DFT results

At the SevenNet-l3i5 (machine-learned potential) level, ilmenite-type NiTiO3 (-1% uniaxial strain parallel to [0001]) (remark: not the ground state; without LO-TO splitting) shows a highest phonon wavenumber at q = 0 (without LO–TO splitting) of 661 cm^-1. Experiment gives unstrained NiTiO3 (R-3) a highest zone-centre phonon of 705 cm⁻¹ (powder, Raman spectroscopy).

At the DFT (r2SCAN) level, LaInSe3 [Pnma] (remark: doubtful) shows a static k value of 26.9.

At the MACE-MPA-0+D3(BJ) (machine-learned potential) level, HfSe2IBr [C2] shows a V/N of 29.0 Å3/atom.

According to r²SCAN0, HgHfBr6 [R-3] (at the lattice parameters of HgHfCl6) has a theoretical smallest direct gap of 3.636 eV.

At the hybrid DFT (HSE06) level, FeAuF6 [R-3] (ε_biax = +1.6% in the (10-10) plane) shows a V/N of 15.0 Å3/atom.

According to DSH, M-YTaO4 [C2/c] has a theoretical smallest direct gap of 7.038 eV. As measured, it has a band gap of 5.0 eV (transmittance).

According to PET-OMat-S (machine-learned potential), NbRh2Zn [I4/mmm] has a wavenumber of the lowest-lying optical phonon at the Brillouin zone centre (negative if imaginary) of 141.7 cm^-1.

At the DFT (PBEsol) level, CaSb2S3O [Cm] shows a mean distance between the antimony site and the 6 closest atoms of 2.722 angstrom.

According to RS-DDH, Zn6SeSTe4 [I222] (ε_biax = -0.8% in the (010) plane) has a theoretical energy gap of 1.00 eV.

At the DFT (LDA) level, V9Ti2Re [Cmmm] (ε_biax = +3% in the (010) plane) shows an electronic DOS in a window of about ±0.4 eV centered on the Fermi energy of 1.551 states/eV per atom.

According to PET-OMat-S (machine-learned potential), VTiSn2C4 [P3m1] has an incompressibility of 138 GPa.

At the optB86b-vdW level, In2Al3As4Sb [Cm] shows a theoretical energy gap of 0.65 eV.

According to DFT (PBEsol), BaIr [R-3m] (2 GPa) has a theoretical energy gap of 0.00 eV.

At the DFT (r2SCAN) level, GaAlBAs3 [P3m1] shows an enthalpy of formation of -0.20 eV per atom.

According to MS1, Ca2PbI6 [C2/m] has a mh* (harmonic average over directions) of 1.051 mₑ.

According to DFT (PBEsol), Sr4PbTeSe4 [I4/m] has a wavenumber of the lowest-lying optical phonon at the Brillouin zone centre (negative if imaginary) of 45.66 cm^-1, a mean electronic dielectric constant ε∞ of 7.585, a zero-frequency electronic refractive index (directional average) of 2.754 and a double refraction (ne − no) of 0.545.

According to r²SCAN+D4, BeHgZnS3 [Imm2] (+1.5% biaxial strain in the (100) plane, other dimensions held) has an elastic strain energy of 4.992 meV atom⁻¹ and a mean in-plane stress σ∥ (positive = tensile) of 2.671 GPa.

According to BLYP, PtPbAsO6 [P312] has a V/N of 14.2 Å3/atom.

According to MGGAC, Hf3SiO8 [P-43m] has a theoretical energy gap of 4.91 eV.

According to DFT (PBEsol), PbSbO2I [Cmcm] has a mean electronic dielectric constant ε∞ of 7.267 and a zero-frequency electronic refractive index (directional average) of 2.696.

At the PBEsol+D3 level, LiO [C2/m] shows a V/N of 8.6 Å3/atom. When LiO (P63/mmc) is measured, the volume is 8.47 Å³/atom (diffraction).

At the hybrid DFT (HSE06) level, LaAuSn [P63mc] (ε_biax = -1% in the (0001) plane) shows a V/N of 25.9 Å3/atom.

At the BEEF-vdW level, Zr5Si [Cmmm] shows a V/N of 21.1 Å3/atom.

According to DFT (LDA), K2NaBi [F-43m] (at the lattice parameters of K2NaSb) has a theoretical smallest direct gap of 0.414 eV.